{"formula": "monoclinic GePd2Si", "sg": "P21/m", "xc": "PET-OMat-S (machine-learned potential)", "cell volume per atom [A^3/atom]": 16}
{"formula": "rhombohedral Ge13Si", "sg": "R3m", "case": "ε_biax = +1.5% in the (10-10) plane", "xc": "Tersoff (force field)", "cell volume per atom [A^3/atom]": 23}
{"formula": "monoclinic AlGa6InN8", "sg": "Pm", "case": "ε_biax = -1% in the (010) plane", "xc": "DFT (PBEsol)", "cell volume per atom [A^3/atom]": 12}
{"formula": "Rh2Co4Ni", "sg": "Imm2", "case": "-1.6% biaxial strain in the (100) plane", "xc": "PET-OMat-S (machine-learned potential)", "cell volume per atom [A^3/atom]": 12}
{"formula": "rhombohedral BiO6Pb2Ta", "sg": "R-3", "xc": "MACE-MPA-0 (machine-learned potential)", "cell volume per atom [A^3/atom]": 16}
{"formula": "tetragonal MnZn3", "sg": "P4/mmm", "case": "ε_biax = -0.8% in the (001) plane", "xc": "DFT-LDA", "cell volume per atom [A^3/atom]": 13, "observed": "unstrained MnZn3 (Pm-3m): volume 14.38 Å³/atom (diffraction)"}
{"formula": "orthorhombic NTaTi", "sg": "Cmmm", "xc": "DFT (PBE)", "cell volume per atom [A^3/atom]": 13}
{"formula": "orthorhombic Ga4NSb3", "sg": "Amm2", "xc": "PET-OMat-S (machine-learned potential)", "cell volume per atom [A^3/atom]": 25}